Simulation summary

BiPo2Te3 (space group Cmcm) was studied in r2SCAN+rVV10, where its volume equals 34.2 Å³ per atom. Within GGA-PBEsol, Nb$_{6}$MgO$_{16}$ (space group No. 1) is found to have a density of 5.17 g/cm³ and an energy above competing phases of 41 meV/atom. Within HSE, CdZnSe2 (space group I-42d) is found to have a calculated band gap of 1.90 eV. As measured, CdZnSe2 (alloy, F-43m) has a band gap of 2.1 eV (experimental value quoted from Adachi's 2009 compilation). Within Boltzmann equation in the hybrid HSE06, CeBa$_{6}$O$_{8}$ (space group No. 225) (temperature: 300) is found to have a mean lattice thermal conductivity at 300 K by the Boltzmann equation in HSE06 of 1.56 W/(m K), a lattice thermal conductivity in its worst direction at 300 K by the Boltzmann equation in HSE06 of 1.56 W/(m K), a ratio of the best direction's lattice thermal conductivity to the worst's at 300 K by the Boltzmann equation in HSE06 of 1.00, a mean width of the phonons, as a share of their frequency, at 300 K by the Boltzmann equation in HSE06 of 7.47 % and a share of the lattice thermal conductivity that is tunnelling between modes at 300 K by the Boltzmann equation in HSE06 of 24.02 %. Within r²SCAN, FeLiKRbF$_{6}$ (space group No. 216) is found to have a share of the positive part of the expansion at 300 K that modes with a negative Grüneisen parameter cancel, by r2SCAN of 0.00 %. Within r²SCAN, Li2BeSiO4 (space group C2221) is found to have a shear modulus of 70 GPa and a Young's modulus of 174 GPa. NiCaBN (space group No. 129) (spin-orbit: if heavy) was studied in isotropic Eliashberg theory in r2SCAN, where its superconducting temperature by isotropic Eliashberg theory equals 0.3 K. Experiment gives NiCaBN (P4/nmm) a superconducting temperature of 2.2 K (synthesized at high pressure). Within a thermal average over PBEsol's bands (fitted to HSE06's, with spin-orbit coupling), wurtzite BeTe (space group No. 186) (carriers: electrons) is found to have an electrons' conductivity mass on HSE06's bands of 0.367 mₑ. CuBa$_{2}$TeO$_{6}$ (space group No. 36) was studied in r2SCAN+U, where its energy above competing phases equals -22 meV/atom. LiGa2Al4SnAs7 (space group R3m) was studied in r²SCAN, where its volume equals 23.5 Å³ per atom. BiMg$_{4}$Sb$_{2}$Te (space group No. 166) was studied in optB86b-vdW, where its net moment equals 0.00 μB per atom. Within r²SCAN, BaMg6Si2As2 (space group I4/mmm) (temperature: 300) is found to have a lattice thermal conductivity in its best direction at 300 K by the Boltzmann equation in r2SCAN of 2.86 W/(m K), a mean lattice thermal conductivity with one isotope of each element at 300 K by the Boltzmann equation in r2SCAN of 2.21 W/(m K), a share of the heat-carrying phonons' scattering that is by four-phonon collisions at 300 K by the Boltzmann equation in r2SCAN of 16.0 %, a free path beyond which half of the heat is carried at 300 K by the Boltzmann equation in r2SCAN of 4.1 nm, a lattice thermal conductivity along a at 300 K by the Boltzmann equation in r2SCAN of 2.86 W/(m K) and a lattice thermal conductivity along b at 300 K by the Boltzmann equation in r2SCAN of 2.86 W/(m K). kesterite-type ZnCu$_{2}$GeSe$_{4}$ was studied in r²SCAN, where its volume equals 21.8 Å³ per atom. Experiment gives ZnCu2GeSe4 (I-42m) a volume of 21.73 Å³/atom (diffraction). Within isotropic Eliashberg theory in r2SCAN, Tb6IrSe5 (space group C2/m, no. 12) is found to have a superconducting temperature by isotropic Eliashberg theory of 0.9 K. Within full matrix elements in PBEsol, on HSE06's bands, ordered Ga$_{0.5}$Al$_{0.5}$P (space group No. 115) (carriers: electrons) is found to have an electron mobility from full matrix elements of 260 cm²/(V s). Within GGA-PBEsol, Ru$_{2}$ScY$_{2}$ (space group No. 15) is found to have a density of 6.71 g/cm³ and a states at Fermi level of 0.61 per eV per atom. Nb$_{2}$BaO$_{6}$ (space group No. 38) was studied in r²SCAN, where its electronic permittivity equals 5.13, its lowest optical vibration at Γ equals -99 cm⁻¹ and its highest vibration at Γ, with the longitudinal shift equals 966 cm⁻¹. Within BSE on r2SCAN, PF3 (space group Cm) is found to have a linear dichroism of the P K edge of 1.83 Mb and a depth of the P K edge's first peak under the conduction band by the Bethe-Salpeter equation of 6.9 eV. Within isotropic Eliashberg theory in r2SCAN, Zn$_{6}$Nd$_{2}$Ge$_{3}$ (space group No. 189) is found to have a superconducting temperature by isotropic Eliashberg theory of 0.0 K. The (10-11) surface of CsRu(CN)3 (space group R3m) was studied in r2SCAN+rVV10, where its surface energy equals 0.55 J/m². Within r2SCAN with the coupling to phonons, Ba2Zn5Ga3 (space group Amm2) (spin-orbit: if heavy) is found to have a Sommerfeld coefficient γ in r2SCAN, with any correction for spin-orbit coupling of 14.31 mJ/(mol K²). Within r2SCAN's bands fitted to HSE06's (with spin-orbit coupling), ordered Sn$_{0.5}$Ge$_{0.5}$Te (space group No. 10) is found to have a band gap of the bands used, in HSE06 with spin-orbit coupling of 0.31 eV. Within r2SCAN with spin-orbit coupling, Zn$_{2}$CdMgTe$_{4}$ (space group No. 121) is found to have a split-off energy of the valence edge in r2SCAN of 0.843 eV, a spin splitting at the valence edge in r2SCAN of 0.000 meV, a linear coefficient of the valence edge's spin splitting in r2SCAN of 0.01 eV Å, a share of Rashba's pattern in the valence edge's spins in r2SCAN of 0.00 % and a spin splitting at the conduction edge in r2SCAN of 0.000 meV. Tc$_{7}$MoZr$_{3}$Sc (space group No. 25) was studied in r²SCAN, where its volume equals 16.4 Å³ per atom.